[GGA-PBE] RhPb (P6/mmm): average volume per atom = 21.6 Å³ per atom [experiment: volume 20.61 Å³/atom (diffraction)]
[SCAN] KTaO3 (Pm-3m): isotropic shear modulus = 137 GPa, polycrystalline Young's modulus E = 339 GPa, isotropic Poisson's ratio = 0.237, elastic stiffness coefficient c11 = 472 GPa, elastic stiffness coefficient c12 = 85.8 GPa, elastic stiffness coefficient c13 = 85.8 GPa [experiment: shear modulus 124 GPa, Young's modulus 316 GPa, Poisson's ratio 0.27, C11 434.4 GPa (cubic perovskite, single crystal, Brillouin scattering), C12 102.7 GPa (cubic perovskite, single crystal, Brillouin scattering)]
[GGA-PBE] Na2WO4 (Fd-3m): high-frequency dielectric constant = 2.79
[HSE06+D3] TbPO4 (I4_1/amd): average volume per atom = 11.8 Å³ per atom [experiment: volume 12.19 Å³/atom (diffraction)]
[rev-vdW-DF2] Ni2Mo3O8 (P63mc) (remark: in its own antiferromagnetic order): net spin moment = 0.00 μB/atom
[HSEsol, Reuss's bound, as under hydrostatic pressure] layered LiCoO2: bulk modulus K = 169 GPa [experiment: bulk modulus 149 GPa]
[PBE+D3] GaV4S8 (F-43m): unit cell dimension a = 9.533 Å [experiment: a = 9.661 Å (diffraction)]
[MS2] rocksalt NaBr (Fm-3m): isotropic shear modulus = 13.8 GPa, polycrystalline Young's modulus E = 34.4 GPa, isotropic Poisson's ratio = 0.252, elastic stiffness coefficient c11 = 48.1 GPa, elastic stiffness coefficient c12 = 10.7 GPa, elastic stiffness coefficient c13 = 10.7 GPa [experiment: shear modulus 11.6 GPa, Young's modulus 29.26 GPa (NaCl structure, polycrystal, 298 K, Voigt-Reuss-Hill average of single-crystal constants, from single-crystal elastic constants), Poisson's ratio 0.26 (cubic, polycrystal, 293 K), C11 38.7 GPa (rock-salt, single crystal, 293 K), C12 9.86 GPa (4.2 K)]
[SCAN] CeIn3 (Pm-3m) (remark: in its own antiferromagnetic order): net spin moment = 0.00 μB/atom
[r2SCAN meta-GGA] CaIrO3 (Cmcm) (remark: in its own antiferromagnetic order): net spin moment = 0.00 μB/atom [experiment: saturation moment per atom 0.008 μB (polycrystal, 5 K, SQUID magnetometry)]
[HSE06+D3] C (Fd-3m): computed energy gap = 5.36 eV [experiment: band gap 5.47 eV (diamond)]
[r2SCAN0] RbPb2Cl5 (P2_1/c): average volume per atom = 28.6 Å³ per atom
[optB88-vdW] γ-Ag2WO4 (Fd-3m): computed lowest direct bandgap = 1.63 eV [experiment: band gap 3.21 eV (powder, diffuse reflectance)]
[BLYP] inverse perovskite LiBaF3: computed energy gap = 6.80 eV [experiment: optical gap 10.08 eV (single crystal, VUV absorption edge)]
[r2SCANh] spinel ZnGa2O4 (Fd-3m): ΔHf = -2.04 eV atom⁻¹
[HSEsol] Y5Sn3 (P6_3/mcm): unit cell dimension a = 8.869 Å, c-axis lattice parameter = 6.507 Å [experiment: a = 8.902, c = 6.536 Å (hexagonal, hP16)]
[r2SCAN meta-GGA] B2 RuAl (Pm-3m): binding energy per atom relative to free atoms = 5.66 eV atom⁻¹
[rVV10] TiAl3-type VPt3: unit cell dimension a = 3.927 Å, c-axis lattice parameter = 8.011 Å [experiment: a = 3.86 Å (TiAl3 type (DO22))]
[B3LYP] ZB InP: computed energy gap = 1.27 eV [experiment: band gap 1.35 eV (cubic (-43m))]
[r2SCAN meta-GGA] CoTiO3 (R-3): computed energy gap = 1.31 eV [experiment: band gap 2.36 eV (powder, UV-vis absorption)]
[DFT-LDA] NaSi3BO8 (P-1): elastic stiffness coefficient c33 = 118 GPa, elastic stiffness coefficient c44 = 56.9 GPa, elastic stiffness coefficient c66 = 37.9 GPa
[revPBE+D3] orthoferrite YFeO3 (remark: of the electrons alone, at long wavelengths): optical refractive index = 3.33, optical birefringence = 0.199 [experiment: size of the birefringence 0.034 (single crystal, n_a - n_b, light along c, wavelengths 1100-1800 nm; later compensator data somewhat smaller, polarization rotation spectrum)]
[PBE0] Heusler alloy Ru2TiGe: unit cell dimension a = 6.014 Å [experiment: a = 6.034 Å (polycrystal, 300 K, powder X-ray diffraction)]
[r2SCANh] Zn4Si2O7(OH)2·H2O (Imm2): unit cell dimension a = 8.412 Å, unit cell dimension b = 10.698 Å, c-axis lattice parameter = 5.083 Å [experiment: a = 8.366, b = 10.714, c = 5.113 Å (70 K, diffraction, on the paper's own axes)]
[GGA-PBE] CrCl2 (Pnnm): ΔHf = -0.98 eV atom⁻¹ [experiment: formation enthalpy -395.4 kJ/mol, or -1.366 eV/atom (orthorhombic, 298 K)]
[r2SCAN0] AgPd(IO3)3 (P-1): average volume per atom = 15.7 Å³ per atom [experiment: volume 15.61 Å³/atom (173 K, diffraction)]
[BEEF-vdW] LuCo3 (R-3m): ΔHf = -0.20 eV atom⁻¹
[r2SCAN+D3] BaAg2SnS4 (I222): average volume per atom = 24.7 Å³ per atom [experiment: volume 24.78 Å³/atom (diffraction)]
[vdW-DF2] RbSc(SeO3)2 (P6_3mc): ΔHf = -1.91 eV atom⁻¹
[revTPSS] type-I clathrate Ba4Cu3Ge20: average volume per atom = 22.2 Å³ per atom [experiment: volume 22.53 Å³/atom (diffraction)]
[r2SCAN meta-GGA] monoclinic CrS (remark: in its own antiferromagnetic order): net spin moment = 0.00 μB/atom
[rVV10] hcp Re (P6_3/mmc): isotropic shear modulus = 170 GPa, polycrystalline Young's modulus E = 439 GPa, isotropic Poisson's ratio = 0.291, elastic stiffness coefficient c11 = 593 GPa, elastic stiffness coefficient c12 = 257 GPa, elastic stiffness coefficient c13 = 202 GPa [experiment: shear modulus 179 GPa (polycrystal, 293 K), Young's modulus 465.82 GPa (hcp (A3)), Poisson's ratio 0.26 (hcp), C11 612.5 GPa (single crystal, 300 K), C12 275.3 GPa (hexagonal, single crystal, 298 K), C13 206 GPa (single crystal, 298 K, adiabatic)]